Computed values

We ran PBEsol on cubic perovskite BaTiO3 (-4.5% (001) biaxial strain) and found that its mass density is 6.507 g cm⁻³, its mean nearest-neighbor separation is 2.089 Å, its distance from barium to the closest atom in its first coordination shell is 2.687 Å, its longest Ba bond length in the first coordination shell is 2.803 Å and its relative change in the (001) interplanar spacing is 3.613 %. Experimentally, unstrained BaTiO3 (cubic, Pm-3m) has a density of 6.02 g/cm³.

When ScHfCo4 [No. 216] is calculated with PBEsol, the mass density is 9.947 g cm⁻³, the mean nearest-neighbor separation is 2.519 Å, the a-axis length is 6.743 Å and the mean Hf-site bond distance (CN = 16) is 2.827 Å.

When LaCuMo2O6 [No. 123] is calculated with PBE, the mass density is 6.558 g cm⁻³, the mean nearest-neighbor separation is 2.126 Å, the a-axis length is 3.966 Å, the unit-cell edge length c is 7.894 Å and the mean Mo-site bond distance (CN = 6) is 1.985 Å.

When NbTiAl10 [No. 148] is calculated with r²SCAN, the mass density is 3.562 g cm⁻³, the mean nearest-neighbor separation is 2.736 Å, the a-axis length is 4.991 Å, the unit-cell edge length c is 26.62 Å and the mean Ti-site bond distance (CN = 12) is 2.819 Å.

We ran PBE+D3(BJ) on AlB3P4 [P-6m2] and found that its mass density is 2.169 g cm⁻³, its mean nearest-neighbor separation is 1.981 Å, its a-axis length is 3.432 Å, its unit-cell edge length c is 13.76 Å and its mean P-site bond distance (CN = 3) is 1.981 Å.

When cubic perovskite LaAlO3 is calculated with PBEsol, the mass density is 6.622 g cm⁻³, the mean nearest-neighbor separation is 2.042 Å, the a-axis length is 3.771 Å and the shortest distance between aluminum and a neighbouring atom is 1.886 Å. Experimentally, it has a = 3.791 Å (cubic perovskite). Experimentally, LaAlO3 (perovskite, R-3c) has a density of 6.532 g/cm³ (from unit-cell volume).

We ran r²SCAN on CuPb2Sn2 [No. 37] and found that its mass density is 9.215 g cm⁻³, its mean nearest-neighbor separation is 2.822 Å, its a-axis length is 6.556 Å, its unit cell dimension b is 12.18 Å, its unit-cell edge length c is 6.460 Å and its mean Cu-site bond distance (CN = 8) is 2.842 Å.

We ran r2SCAN+D3(BJ) on NbReS2Te2 [Pmn21] and found that its mass density is 7.445 g cm⁻³, its mean nearest-neighbor separation is 2.526 Å, its a-axis length is 3.358 Å, its unit cell dimension b is 6.064 Å, its unit-cell edge length c is 13.11 Å and its mean Nb-site bond distance (CN = 8) is 2.706 Å.

We ran PBEsol on Zn2BTaAs4 [I-4] and found that its mass density is 6.357 g cm⁻³, its mean nearest-neighbor separation is 2.229 Å, its a-axis length is 5.423 Å, its unit-cell edge length c is 11.05 Å and its mean Ta-site bond distance (CN = 4) is 2.467 Å.

We ran PBEsol on olivine LiNiPO4 (remark: not the ground state) and found that its mass density is 3.946 g cm⁻³, its mean nearest-neighbor separation is 1.694 Å, its a-axis length is 9.972 Å, its unit cell dimension b is 5.816 Å, its unit-cell edge length c is 4.662 Å and its mean Ni-site bond distance (CN = 6) is 2.064 Å. As measured, it has a = 10.02 Å (olivine, orthorhombic Pnma, Pnma setting, on the paper's own axes).

When Cd2STe [No. 123] is calculated with PBE, the mass density is 6.372 g cm⁻³, the mean nearest-neighbor separation is 2.926 Å, the a-axis length is 4.138 Å, the unit-cell edge length c is 5.852 Å and the mean Cd-site bond distance (CN = 6) is 2.926 Å.

When NiPdSi2 [Pmc21] is calculated with LDA, the mass density is 7.092 g cm⁻³, the mean nearest-neighbor separation is 2.311 Å, the a-axis length is 3.366 Å, the unit cell dimension b is 5.794 Å, the unit-cell edge length c is 5.314 Å and the mean Ni-site bond distance (CN = 10) is 2.497 Å.

When WC-type VC is calculated with PBE, the mass density is 5.612 g cm⁻³, the mean nearest-neighbor separation is 2.114 Å, the a-axis length is 2.839 Å, the unit-cell edge length c is 2.670 Å and the mean V-site bond distance (CN = 6) is 2.114 Å. Measurements on VC (cubic, Fm-3m) find a density of 5.649 g/cm³.

We ran PBE+D3(BJ) on HfPtTe4 [No. 10] and found that its mass density is 9.075 g cm⁻³, its mean nearest-neighbor separation is 2.771 Å, its a-axis length is 6.071 Å, its unit cell dimension b is 3.993 Å, its unit-cell edge length c is 6.674 Å and its lattice parameter β (conventional cell) is 91.05 deg.

When Hg4ZnS2Te3 [No. 160] is calculated with PBE, the mass density is 6.970 g cm⁻³, the mean nearest-neighbor separation is 2.671 Å, the a-axis length is 4.454 Å, the unit-cell edge length c is 54.69 Å and the mean Hg-site bond distance (CN = 4) is 2.744 Å.

We ran PBEsol on Nb4SbAsBi2 [No. 7] and found that its mass density is 9.898 g cm⁻³, its mean nearest-neighbor separation is 2.697 Å, its a-axis length is 5.240 Å, its unit cell dimension b is 10.43 Å, its unit-cell edge length c is 6.593 Å and its lattice parameter β (conventional cell) is 113.3 deg.